Calculated properties

Q: What does r²SCAN give for Al₂Au₂U in C2/m?
A: The largest atomic moment is 2.52 μB, the magnetisation is 0.32 T and the size of the spin polarisation at Fermi level is 24 %.

Task: estimate the r²SCAN+U result for VSbO₄ in I4₁md.
Answer: largest atomic moment 1.53 μB, magnetisation 0.35 T and lead of parallel spins over the best other order 2 meV per magnetic atom

Q: What does PBE give for cubic Laves phase Co₂Hf?
A: The largest atomic moment is 0.74 μB, the magnetisation is 0.35 T, the size of the spin polarisation at Fermi level is 49 % and the lead of parallel spins over the best other order is 8 meV per magnetic atom.

Q: What does r²SCAN+rVV10 give for CrOF in Pca2₁?
A: The largest atomic moment is 2.29 μB, the magnetisation is 0.00 T and the lead of parallel spins over the best other order is -17 meV per magnetic atom.

Q: What does r²SCAN+U give for Mo₂GaO₆ in Pc?
A: The largest atomic moment is 1.07 μB and the magnetisation is 0.00 T.

Q: What does r²SCAN+U give for LuFe2O4 in P1?
A: The largest atomic moment is 3.84 μB, the magnetisation is 0.00 T and the lead of parallel spins over the best other order is -24 meV per magnetic atom.
In experiments on LuFe2O4 (R-3m), the net moment is 0.414 μB/atom (a saturated moment, from the magnetisation).

Q: What does HSE06 give for CoF₃ in C2/c?
A: The largest atomic moment is 3.17 μB, the magnetisation is 0.00 T and the lead of parallel spins over the best other order is -138 meV per magnetic atom.
When CoF3 (R-3c) is measured, the ordered moment is 4.4 μB (for Co, 4.2 K).

Task: estimate the r²SCAN+U result for CoTeO₃ in Pnma.
Answer: largest atomic moment 2.61 μB, magnetisation 0.00 T and lead of parallel spins over the best other order -11 meV per magnetic atom

Task: estimate the r²SCAN result for IrCs₂Cl₆ in I4/mmm.
Answer: largest atomic moment 0.57 μB, magnetisation 0.00 T and lead of parallel spins over the best other order 0.0 meV per magnetic atom

Task: estimate the r²SCAN result for GaNi₂Mn₃ in Pmmm.
Answer: largest atomic moment 3.92 μB, magnetisation 1.29 T, size of the spin polarisation at Fermi level 9 % and lead of parallel spins over the best other order -43 meV per magnetic atom

Q: What does r²SCAN give for Nb₂Fe₃Ni₃O₁₂ in P1?
A: The largest atomic moment is 3.74 μB, the magnetisation is 0.45 T and the lead of parallel spins over the best other order is -56 meV per magnetic atom.

Q: What does PBE give for MoAlF₆ in Fm3̄m?
A: The largest atomic moment is 1.71 μB, the magnetisation is 0.00 T and the lead of parallel spins over the best other order is -3 meV per magnetic atom.